Calculated properties

Task: estimate the r²SCAN+rVV10 result for BaLaO₂ (space group #166).
Answer: atomic volume 19 A^3/atom

Q: What does r²SCAN+U give for LaMnO₃ (lanthanum manganite) (space group #185)?
A: The atomic volume is 14 A^3/atom.
Experimentally, LaMnO3 (Pnma) has a volume of 12.24 Å³/atom (298 K, diffraction).

Task: estimate the r²SCAN+rVV10 result for AgRuS3 (space group P21/c).
Answer: atomic volume 16 A^3/atom

Q: What does r²SCAN+rVV10 give for La2Ni2Se5 (space group C2)?
A: The atomic volume is 22 A^3/atom.

Q: What does r²SCAN+rVV10 give for OsSe₆ (space group #4)?
A: The atomic volume is 24 A^3/atom.

Q: What does r²SCAN give for ThTi6N2 (space group I4/mmm)?
A: The atomic volume is 15 A^3/atom.

Task: estimate the r²SCAN+rVV10 result for Zr₂WSe₇ (space group #1).
Answer: atomic volume 23 A^3/atom

Task: estimate the r²SCAN result for Ac5Rh2 (space group C2/c).
Answer: atomic volume 35 A^3/atom

Task: estimate the HSE result for Ra₂ThO₄ (space group #61).
Answer: atomic volume 21 A^3/atom

Q: What does r²SCAN give for Lu₂MgSnO₆ (space group #14)?
A: The atomic volume is 12 A^3/atom.

Q: What does r²SCAN+U give for YCoMnF7 (space group Cc)?
A: The atomic volume is 12 A^3/atom.

Task: estimate the r²SCAN result for CsSr₄YAs₄ (space group #8) (no spin).
Answer: atomic volume 36 A^3/atom